| Crystal | Space group | Case | Theory | Result | measured |
|---|---|---|---|---|---|
| Fe2AlB2 | Cmmm | -0.5% biaxial strain in the (100) plane | DFT-PBE | lattice parameter a 2.924 Å; lattice parameter b 10.97 Å; length of lattice vector c 2.838 Å; crystallographic density D_x 5.850 g/cm^3; mean nearest-neighbour (NN) spacing 2.008 Å; minimum distance from Al to its nearest neighbors 2.263 Å | Fe2AlB2 (Cmmm): a = 2.926, b = 11.032, c = 2.868 Å (powder XRD, on the paper's own axes) |
| Mg₂ZnO₃ | P3̄m1 | - | DFT-PBE | lattice parameter a 3.028 Å; length of lattice vector c 7.395 Å; crystallographic density D_x 4.581 g/cm^3; mean nearest-neighbour (NN) spacing 2.128 Å | - |
| Si₃CO₈ | C2 | +1.5% biaxial strain parallel to (001) | DFT-PBEsol | lattice parameter a 6.667 Å; lattice parameter b 6.659 Å; length of lattice vector c 6.508 Å; crystallographic density D_x 2.578 g/cm^3; mean nearest-neighbour (NN) spacing 1.522 Å; minimum distance from O to its nearest neighbors 1.384 Å | - |
| Al₂SiO₅ | Pnnm | - | DFT-PBEsol | lattice parameter a 7.798 Å; lattice parameter b 7.918 Å; length of lattice vector c 5.584 Å; crystallographic density D_x 3.122 g/cm^3; mean nearest-neighbour (NN) spacing 1.709 Å; minimum distance from O to its nearest neighbors 1.628 Å | a = 7.799, b = 7.905, c = 5.559 Å (295 K, diffraction, on the paper's own axes), density 3.2 g/cm³ (andalusite) |